DFT results

With r2SCAN0, we obtain for a gold atom occupying a magnesium lattice site in MgTiF6 (magnesium hexafluorotitanate) (Fm-3m) (1 of 8 replaced) (remark: doubtful) a theoretical width of the largest electronic gap close to EF of 4.306 eV.
Calculations on La2FeAlO6 (C2/m) with r2SCAN meta-GGA (remark: not the ground state) yield a theoretical width of the largest electronic gap close to EF of 1.587 eV and a theoretical gap between the highest occupied and lowest unoccupied levels of 1.587 eV.
With SCAN+rVV10, we obtain for chalcopyrite MgSiAs2 (I-42d) a theoretical width of the largest electronic gap close to EF of 1.465 eV and a theoretical gap between the highest occupied and lowest unoccupied levels of 1.465 eV. As measured, it has a band gap of 1.83 eV.
With DFT-LDA, we obtain for ZnN2F2 (C2/m) a theoretical width of the largest electronic gap close to EF of 4.599 eV and a theoretical gap between the highest occupied and lowest unoccupied levels of 4.599 eV.
Calculations on a hydrogen atom occupying an oxygen lattice site in nickel orthosilicate spinel (12.5% H doping) with DFT (PBEsol) (remark: doubtful: two programs disagree under PBEsol) yield a theoretical width of the largest electronic gap close to EF of 0.339 eV.
With r2SCAN+rVV10, we obtain for an iron atom occupying a silicon lattice site in β-silicon carbide (1 of 27 replaced) a theoretical width of the largest electronic gap close to EF of 0.658 eV and a theoretical gap between the highest occupied and lowest unoccupied levels of 0.658 eV. When undoped SiC (3C, F-43m) is measured, the band gap is 2.23 eV.
With DSH, we obtain for Al substituting for Pb (site 2 of 3) in Pb3TiO5 (P21) (1 in 12) a theoretical width of the largest electronic gap close to EF of 1.699 eV, a theoretical gap between the highest occupied and lowest unoccupied levels of 1.533 eV and a net magnetic moment of the simulation cell (spin only) of 1 Bohr magnetons.
With HSE06 hybrid DFT, we obtain for a scandium atom occupying a nickel lattice site in NiO (nickel oxide) (R-3m) (1 of 14 replaced) (remark: doubtful: the moment doesn't fit the electron count, so bands are partly filled on this k-mesh) a theoretical width of the largest electronic gap close to EF of 4.420 eV, a theoretical gap between the highest occupied and lowest unoccupied levels of 0.000 eV, a net magnetic moment of the simulation cell (spin only) of 2.25 Bohr magnetons and a maximum spin magnetic moment on a single atom of 1.655 Bohr magnetons. Experimentally, undoped NiO (R-3m) has a band gap of 4.0 eV (powder, O K-edge x-ray emission and absorption).